Calculated properties

Crystal & Space group & Case & Theory & Remark & Result & measured \\
\hline
AuCdIn & R-3m & - & r²SCAN, from the optical spectrum & - & conduction-electron plasma energy 7.66 eV & - \\
DyAlO$_{3}$ & P6$_{3}$/mmc & - & r2SCAN & 4f moments left out & net magnetization 0.00 μ_B/atom & - \\
PrVO$_{4}$ & P2$_{1}$/c & - & r²SCAN+U & - & shear elastic modulus 46 GPa; elastic modulus (E) 121 GPa & - \\
FeSn$_{2}$SbO$_{8}$ & Immm & (100) surface & r²SCAN+U & - & surface energy σ 1.25 J m⁻² & - \\
TiSnO4 & Pc & - & r2SCAN & - & mass density 5.67 g/cm³; decomposition energy (negative if stable) 20 meV per atom; cohesive energy (E$_{coh}$) 5.80 eV per atom & - \\
GeTe & Pnma & - & r2SCAN & - & volume 29.9 Å³/atom & GeTe (Fm-3m): volume 26.81 Å³/atom (diffraction) \\
Bi$_{3}$S$_{4}$Cl & R3m & (11$\bar{2}$0) surface & r2SCAN & - & surface energy σ 0.40 J m⁻² & - \\
CuSc$_{2}$PS$_{2}$ & R3m & - & r2SCAN & - & mass density 3.74 g/cm³; decomposition energy (negative if stable) 72 meV per atom; cohesive energy (E$_{coh}$) 5.09 eV per atom & - \\
AlSi$_{2}$ON$_{3}$ & P6$_{3}$/m & temperature: 300, grain: 20 & Boltzmann equation in r²SCAN & - & directionally averaged lattice thermal conductivity κ$_{L}$ at 300 K from the r2SCAN phonon BTE 64.60 W/m·K; minimum principal component of κ$_{ph}$(300 K) from the BTE at the r²SCAN level 24.59 W/m·K; highest-to-lowest directional ratio of lattice thermal conductivity κ$_{l}$ at 300 K obtained by solving the BTE with r2SCAN force constants 5.88; ⟨Γ/ω⟩ (phonon BTE, r2SCAN, 300 K) 0.30 %; proportion of κ$_{L}$ due to wave-like phonon tunnelling at 300 K (Boltzmann equation, r2SCAN) 3.12 %; mean phonon thermal conductivity κ$_{ph}$ at 300 K and 20 nm grain size calculated with the r2SCAN functional 15.0 W/m·K & - \\
Tl2CdSiTe4 & I-42m & - & r2SCAN & - & computed band gap 1.06 eV & - \\
Li$_{2}$MgHfNb$_{2}$W$_{3}$O$_{18}$ & P1 & - & HSE06 & - & computed band gap with SOC 4.43 eV & - \\
Pt$_{2}$Ag$_{5}$H$_{4}$ & I4/mmm & - & r²SCAN+D4 & - & volume 12.6 Å³/atom & - \\
ZrNi$_{2}$Be$_{3}$ & P6/mmm & - & r²SCAN+rVV10 & the magnetic order is undecided & net magnetization 0.05 μ_B/atom & - \\
SrCaYInTe$_{4}$ & P2/m & - & r2SCAN & - & compression modulus 36 GPa & - \\
VO2 & Pbcn & (110) surface & r2SCAN & - & surface energy σ 0.74 J m⁻² & - \\
Gd$_{2}$FeOsB$_{4}$ & P2$_{1}$/m & - & r2SCAN & - & compression modulus 169 GPa & - \\
FeWO$_{4}$ & P2/c & (001) surface & r2SCAN & - & surface energy σ 0.58 J m⁻² & - \\
Cs$_{2}$CuSbSe$_{4}$ & Fddd & - & HSE06 & - & computed lowest direct bandgap 1.60 eV; computed band gap with SOC 1.58 eV & - \\
OsW$_{2}$Te$_{4}$ & C2/m & - & r²SCAN+rVV10 & the magnetic order is undecided & net magnetization 0.00 μ_B/atom & - \\
AgInTeSe & Pmm2 & temperature: 300 & Boltzmann equation in PET-MAD, on a structure that the potential relaxed and DFT didn't & - & off-diagonal share of the lattice thermal conductivity at 300 K in an MLIP-based BTE calculation 3.47 %; τ$_{4ph}$⁻¹/τ$_{tot}$⁻¹ for heat-carrying phonons at T = 300 K (machine-learned potential, Boltzmann equation) 31.7 %; mean free path above which phonons carry half of the heat at 300 K (Boltzmann transport, machine-learned potential) 28.8 nm; phonon thermal conductivity along a at 300 K from the BTE with MLIP force constants 1.92 W/m·K; κ$_{ph}$,b (300 K, MLIP + BTE) 1.83 W/m·K; lattice thermal conductivity κ$_{L}$ in the c direction at 300 K from the phonon BTE with a machine learning interatomic potential 1.44 W/m·K & - \\
Er2W3O12 & Ia-3d & - & PBE0 & - & enthalpy of formation -2.68 eV per atom & - \\
KLaAl$_{4}$Si$_{4}$ & P$\bar{3}$m1 & - & r2SCAN & - & net magnetization 0.00 μ_B/atom & - \\
Mg$_{2}$TaN$_{3}$ & C2/m & - & r2SCAN & - & volume 10.4 Å³/atom & - \\
RhVO$_{4}$ & I4$_{1}$md & - & r²SCAN+U with independent particles and r²SCAN+U's gap, at long wavelengths & - & IPA birefringence Δn(0) in the static limit 0.299; independent-particle refractive index in the long-wavelength limit 4.09 & - \\
Ba3AlO4F & Pnma & - & r2SCAN & - & computed band gap 3.92 eV & - \\
LaAcBe$_{2}$O$_{5}$ & Cc & (11$\bar{1}$) surface & r2SCAN & - & surface energy σ 1.14 J m⁻² & - \\
Mg$_{2}$Cu$_{3}$Zn & R$\bar{3}$m & - & r2SCAN & - & enthalpy of formation -0.18 eV per atom & - \\
BaHfS$_{3}$ & P6$_{3}$/mmc & gap: own, wavelength: 248, period: 100, width: 30, height: 150 & Meep, on r²SCAN & - & extinction ratio of the wire grid at 248 nm 32.0 dB; optical transmission through the wire-grid polarizer (WGP) at 248 nm 45 % & - \\
Rb2GaAlSn4 & I-42d & (101) surface & r2SCAN & perhaps lowered by a distortion & surface energy σ 0.40 J m⁻² & - \\
Cr$_{9}$C$_{7}$N$_{2}$ & Amm2 & - & r2SCAN & - & enthalpy of formation -0.09 eV per atom & - \\
Cu$_{4}$B$_{9}$Se$_{9}$ & P$\bar{1}$ & - & r²SCANh & - & enthalpy of formation -0.23 eV per atom & - \\
Al$_{2}$HfTi$_{2}$O$_{9}$ & R$\bar{3}$c & - & DD-RSH-CAM with spin-orbit coupling & - & computed smallest vertical gap relative to the band gap E$_{g}$, both from DD-RSH-CAM 0.02 eV & - \\